Simulation summary

formula & space group & case & theory & remark & result & lab value \\
\hline
V4Zn5 & I4/mmm & ε_biax = +1.6% in the (001) plane & AM05 & - & mean density of states in a window of roughly ±0.2 eV centred on E_F 0.646 states/eV per atom & - \\
RuFe & Cm & ε_biax = +0.5% in the (001) plane & PBE+rVV10L & doubtful & mean density of states in a window of roughly ±0.2 eV centred on E_F 1.461 states/eV per atom & - \\
AgAuTcCl6 & R3 & - & LDA & - & mean density of states in a window of roughly ±0.2 eV centred on E_F 0.844 states/eV per atom & - \\
Ta4GeAlC2 & P-6m2 & constrained to the Zr4GeAlC2 lattice & PBE & - & mean density of states in a window of roughly ±0.2 eV centred on E_F 0.460 states/eV per atom & - \\
Cu & Fm-3m & - & r²SCAN & - & mean density of states in a window of roughly ±0.2 eV centred on E_F 0.286 states/eV per atom; Fermi velocity averaged over the Fermi surface 11.63 10⁵ m/s & - \\
Li4CuAsF3 & P6/mmm & uniaxial strain ε = +0.75% along [0001] & LDA & - & mean density of states in a window of roughly ±0.2 eV centred on E_F 0.444 states/eV per atom & - \\
RuPtNi2Ge4 & Pm & +1.5% biaxial strain in the (010) plane & PBEsol & - & mean density of states in a window of roughly ±0.2 eV centred on E_F 0.299 states/eV per atom & - \\
CaMn2Se3 & P-3m1 & - & PBE+D2 & not the ground state & mean density of states in a window of roughly ±0.2 eV centred on E_F 0.223 states/eV per atom; spin polarisation near the Fermi level 23.04 %; maximum spin magnetic moment on a single atom 4.306 μ_B & - \\
Ti3Ni3Al2 & Pm & - & r²SCAN & - & mean density of states in a window of roughly ±0.2 eV centred on E_F 0.820 states/eV per atom & - \\
RhAl3Cu2 & P4mm & at 1.5 GPa & PBE & - & mean density of states in a window of roughly ±0.2 eV centred on E_F 0.360 states/eV per atom & - \\
In4N2PSb & Cm & +1% biaxial strain in the (001) plane & r²SCAN & - & mean density of states in a window of roughly ±0.2 eV centred on E_F 0.183 states/eV per atom; E(ε) − E(0) 1.374 meV/atom; mean in-plane stress (negative in compression) 0.915 GPa & - \\
TiVSi4 & Amm2 & - & PBEsol & - & mean density of states in a window of roughly ±0.2 eV centred on E_F 0.510 states/eV per atom & - \\
ordered NbAs0.25P0.75 & Pmm2 & under biaxial strain of +2% in the (001) plane, other dimensions fixed & LDA & - & mean density of states in a window of roughly ±0.2 eV centred on E_F 0.161 states/eV per atom & - \\
InB3N2P2 & Cm & - & r²SCAN+D3(BJ) & - & mean density of states in a window of roughly ±0.2 eV centred on E_F 0.144 states/eV per atom & - \\
FeNi & P4/mmm & constrained to the FePt lattice & BLYP & - & mean density of states in a window of roughly ±0.2 eV centred on E_F 0.868 states/eV per atom; spin polarisation near the Fermi level -58.14 %; maximum spin magnetic moment on a single atom 2.900 μ_B & unstrained Fe0.5Ni0.5 (alloy, Fm-3m): ordered moment 2.6 μB (for Fe, neutron diffraction and magnetometry) \\
SrPbNb2O6 & P4/mmm & uniaxial strain ε = -1% along [001] & PBEsol & - & mean density of states in a window of roughly ±0.2 eV centred on E_F 0.302 states/eV per atom & - \\
TiNbO4 & Cmmm & - & PBEsol & - & mean density of states in a window of roughly ±0.2 eV centred on E_F 0.572 states/eV per atom & - \\
Pt2NiCd & C2/m & ε_biax = +1% in the (010) plane & LDA (VWN) & - & mean density of states in a window of roughly ±0.2 eV centred on E_F 0.963 states/eV per atom; Fermi velocity averaged over the Fermi surface 3.419 10⁵ m/s & - \\
Ni & Fm-3m & +0.8% uniaxial strain along [001] & RPBE & - & mean density of states in a window of roughly ±0.2 eV centred on E_F 1.669 states/eV per atom; Fermi velocity averaged over the Fermi surface 2.795 10⁵ m/s; spin polarisation near the Fermi level -80.34 %; maximum spin magnetic moment on a single atom 0.648 μ_B & unstrained Ni (Fm-3m): ordered moment 0.6 μB (for Ni, reduced to saturation at 0 K) \\
PdHg & P213 & - & PBE & - & mean density of states in a window of roughly ±0.2 eV centred on E_F 0.428 states/eV per atom & - \\
In4P3Cl3 & Cm & - & PBE & - & mean density of states in a window of roughly ±0.2 eV centred on E_F 0.152 states/eV per atom & - \\
AgPd2Sb2 & P-3m1 & pressurized to 2 GPa & PBE & - & mean density of states in a window of roughly ±0.2 eV centred on E_F 0.414 states/eV per atom & - \\
FeS (iron monosulfide) & - & two-dimensional crystal, uniaxial strain ε_yy = +1.5%, y in-plane and ⊥ shortest lattice vector & r²SCAN & - & mean density of states in a window of roughly ±0.2 eV centred on E_F 0.443 states/eV per atom & - \\
Mn6IrNiN2 & P4/mmm & - & LDA (VWN)+SOC & - & mean density of states in a window of roughly ±0.2 eV centred on E_F 1.166 states/eV per atom & - \\
Ge2C3 & R-3m & pressurized to 3 GPa & r²SCAN & - & mean density of states in a window of roughly ±0.2 eV centred on E_F 0.157 states/eV per atom & - \\
VAl2 & P6/mmm & - & LDA & - & mean density of states in a window of roughly ±0.2 eV centred on E_F 0.888 states/eV per atom; Fermi velocity averaged over the Fermi surface 2.513 10⁵ m/s & - \\
LaIr2Si2 & P4/nmm & +2% uniaxial strain along [001] & PBEsol & doubtful & mean density of states in a window of roughly ±0.2 eV centred on E_F 0.618 states/eV per atom & - \\
NbCu2 & Fd-3m & - & PBEsol & - & mean density of states in a window of roughly ±0.2 eV centred on E_F 1.529 states/eV per atom & - \\
cubic perovskite BaFeO3 & - & ε_biax = -0.5% in the (001) plane & r²SCAN & - & mean density of states in a window of roughly ±0.2 eV centred on E_F 0.149 states/eV per atom; spin polarisation near the Fermi level 37.50 %; maximum spin magnetic moment on a single atom 3.382 μ_B & - \\
AgInPCl & P-6m2 & - & revPBE & - & mean density of states in a window of roughly ±0.2 eV centred on E_F 0.511 states/eV per atom; Fermi velocity averaged over the Fermi surface 5.333 10⁵ m/s & - \\
body-centered cubic columbium & - & pressurized to 6 GPa & PBEsol & - & mean density of states in a window of roughly ±0.2 eV centred on E_F 1.440 states/eV per atom; Fermi velocity averaged over the Fermi surface 5.876 10⁵ m/s; direction-averaged Drude plasma frequency 9.692 eV; ρ_0λ averaged over transport directions 3.742 10⁻¹⁶ Ω m² & Nb (Im-3m) at ambient pressure: plasma energy 7.21 eV (from infrared Drude fit, optical), product of resistivity and mean free path 3.7 10⁻¹⁶ Ω m² (the empirical constant of Goodman and Kuhn) \\
NbPI & P-6m2 & - & LDA & - & mean density of states in a window of roughly ±0.2 eV centred on E_F 0.961 states/eV per atom & - \\